Li2MgMn3O8 (lithium magnesium manganese oxide) in R-3m; r2SCAN+U; volume 10 A^3/atom
KNaTe5 (potassium sodium telluride) in Cmcm; r2SCAN+rVV10; volume 35 A^3/atom
intermetallic Os2VGa in Fm-3m; PBE; volume 14 A^3/atom
MnRbClF4 in P4/mmm; r2SCAN+U; volume 19 A^3/atom
CaSO4 (anhydrous calcium sulfate) in P6422; r2SCAN; volume 15 A^3/atom; vs measured: volume 14.73 Å³/atom (diffraction)
Hg3TeI4 in R3m; PBE; volume 64 A^3/atom
HfNi4B4 (hafnium nickel boride) in P42/nmc; PBE; volume 10 A^3/atom
LaIrCuGe2 in P4/nmm; PBE; volume 19 A^3/atom
Gd3CCl4 in P3m1; r2SCAN+rVV10; volume 24 A^3/atom
Cs2LiYBr6 in Fm-3m; r2SCAN+rVV10; volume 33 A^3/atom
BaAuF7 (barium gold fluoride) in P-1; r2SCAN; volume 15 A^3/atom
CaMg2Zn3P4 (calcium magnesium zinc phosphide) in P-3m1; r2SCANh; volume 19 A^3/atom
CsZn4P3 (cesium zinc phosphide) in R-3m; r2SCAN+rVV10; volume 21 A^3/atom; vs measured: CsZn4P3 (P4/mmm): volume 21.56 Å³/atom (200 K, diffraction)
MgMn4Te5 in C2221; r2SCAN+rVV10; volume 25 A^3/atom
Mg2MnCrO6 (magnesium manganese chromium oxide) in R3; r2SCAN+U; volume 10 A^3/atom
PbSnF4 in P3121; PBE; volume 18 A^3/atom
PbO2 (plumbic oxide) in Pnma; r2SCAN; volume 13 A^3/atom; vs measured: PbO2 (P42/mnm): volume 13.88 Å³/atom (diffraction)
Ir3In2S2 (iridium indium sulfide) in R-3m; r2SCAN; volume 18 A^3/atom
(P3N3Br2Cl4)(Br2) in P1; r2SCAN+D4; volume 27 A^3/atom
MnPO4 (manganese(III) orthophosphate) in C2/c; r2SCAN+rVV10; volume 11 A^3/atom
TaCr2C2 in Cmcm; r2SCAN; volume 11 A^3/atom
Cs2ScTa3O10 in Cm; r2SCAN; volume 16 A^3/atom
VB4 (vanadium boride) in Pnnm; r2SCAN; volume 8 A^3/atom
Cs2SnF6 (cesium hexafluorostannate(IV)) in Fm-3m; r2SCAN; volume 21 A^3/atom